DFT results

Within r²SCAN, for the best-conducting or the mean polarisation, Ca3N8Ta4 [No. 166] is found to have an energy of the lowest plasmon for the best-conducting or the mean polarisation of 1.53 eV. La2NiIrO6 [P21/c] was studied in Meep, on r²SCAN+U with the gap of HSE06, where its wire-grid extinction ratio at 248 nm equals 6.9 dB and its wire-grid transmittance at 248 nm equals 78 %. a CuLa3O6(110) slab [No. 10] was studied in r²SCAN+U, where its surface energy equals 0.8 J/m2. Within r²SCAN, a B6Re2Ru(010) slab [No. 63] is found to have a surface energy of 3.1 J/m2. a CsIn2Sb2(0001) slab [No. 164] was studied in r²SCAN+rVV10, where its work function equals 1.1 eV. Ni2RhIr2 [Cm] was studied in r²SCAN+rVV10, where its ratio of the second-greatest to the greatest of the three principal plasma energies equals 0.93, its share of sunlight that a flat surface absorbs equals 23 %, its transmittance of daylight through a film 10 nm thick equals 9 %, its plasmonic quality −ε1/ε2 at 633 nm equals 0.73, its reflectance at 633 nm equals 78 % and its contrast of the reflectance between polarisations at 633 nm equals 2 points. Within MPB, on r²SCAN+rVV10 with the gap of HSE06, Zn5Te4Se [P3m1] is found to have a least pitch of two waveguides at 1550 nm of 1427 nm. MgMoO4 [F-43m] was studied in r²SCAN, of the electrons alone, at long wavelengths, where its birefringence equals 0.000 and its refractive index equals 1.427. Experiment gives MgMoO4 (C2/m) a refractive index of 1.83 (powder, at 589 nm, middle principal value, grain immersion in white light). As4Bi4O11S [No. 7] was studied in r²SCAN+D4, where its net moment equals 0.0 μB/atom. Within HSE06, BaB2C8 [Cm] is found to have a net moment of 0.0 μB/atom. PaFeSb [F-43m] was studied in r²SCAN, where its energy of formation equals -0.3 eV/atom. As3PSn2 [No. 8] was studied in HSE06, where its energy of formation equals 0.0 eV/atom. Within a fit to the RPA's screening (on r²SCAN's bands), Mg2O12Zr5 [No. 2] is found to have an inverse range of the screening of 1.43 Å⁻¹. CdS [No. 216] (temperature: 300) was studied in Boltzmann equation in PET-MAD, on a structure that the potential relaxed and DFT didn't, where its share of the lattice thermal conductivity that is tunnelling between modes at 300 K by the Boltzmann equation in a learned potential equals 1.28 %, its share of the heat-carrying phonons' scattering that is by four-phonon collisions at 300 K by the Boltzmann equation in a learned potential equals 42.0 %, its free path beyond which half of the heat is carried at 300 K by the Boltzmann equation in a learned potential equals 173.0 nm, its lattice thermal conductivity along a at 300 K by the Boltzmann equation in a learned potential equals 14.21 W/(m K), its lattice thermal conductivity along b at 300 K by the Boltzmann equation in a learned potential equals 14.21 W/(m K) and its lattice thermal conductivity along c at 300 K by the Boltzmann equation in a learned potential equals 14.21 W/(m K). When CdS (P63mc) is measured, the thermal conductivity is 20 W/(m K) (along c, 300 K). When CdS (greenockite, P63mc) is measured, the thermal conductivity is 14 W/(m K) (in the basal plane). Within r²SCAN+rVV10, a BrCl2I3NbTl(111) slab [No. 1] is found to have a surface energy of 0.1 J/m2. BaCuFSb [No. 129] was studied in r²SCAN+rVV10, where its net moment equals 0.0 μB/atom. Within r²SCAN, a Ra3Sn(010) slab [No. 62] is found to have a surface energy of 0.3 J/m2. BaEuF4 [R-3m] was studied in r²SCAN (remark: the magnetic order is undecided), where its net moment equals 1.2 μB/atom. GeSi7C8 [P-4m2] (carriers: electrons) was studied in PBEsol, with HSE06's band energies, where its acoustic phonons' share of the electrons' resistance, to the nearest 5% equals 30 % and its electrons' density-of-states mass on HSE06's bands equals 0.48 mₑ. Within r²SCAN, GaNNb2 [No. 194] is found to have a density of 8.10 g/cm³, an energy above competing phases of 82 meV/atom, a cohesive energy of 5.93 eV/atom and a states at Fermi level of 0.28 per eV per atom. KNaSi2O5 [P21/c] was studied in r²SCAN+rVV10, where its net moment equals 0.0 μB/atom. Mo4N3Re [No. 156] was studied in r²SCAN, with independent particles, where its film's extinction coefficient k at 365 nm equals 2.93 and its film's refractive index n at 365 nm equals 3.96. AlCa2O6Sb [No. 14] was studied in r²SCAN, where its net moment equals 0.0 μB/atom. In3S2Se2 [No. 166] was studied in r²SCAN+rVV10, where its energy of formation equals -0.7 eV/atom. CCa2N2O3Si [No. 189] was studied in PBE0, where its calculated band gap equals 5.8 eV. AlGa3 [No. 221] was studied in PBEsol, where its calculated band gap equals 0.0 eV. Within r²SCAN, Ag4AsPS6 [No. 8] is found to have a net moment of 0.0 μB/atom. BN [No. 186] was studied in r²SCAN, where its volume equals 11 Å³/atom. In the lab, BN (F-43m) shows a volume of 5.91 Å³/atom (diffraction). Mg4CuAg3Sb4 [I-42m] was studied in r²SCAN, where its volume equals 22 Å³/atom. Within r²SCAN, DyBi [Fm-3m] is found to have a density of 9.87 g/cm³, an energy above competing phases of -284 meV/atom and a states at Fermi level of 0.11 per eV per atom. Within Meep, on r²SCAN, Al2HgSb4Si [No. 121] (gap: own, wavelength: 365, period: 100, width: 30, height: 150) is found to have a wire-grid extinction ratio at 365 nm of 45.7 dB and a wire-grid transmittance at 365 nm of 61 %. Within r²SCANh, LaPSe3 [No. 11] (remark: without LO-TO splitting) is found to have a top optical phonon of 388 cm-1.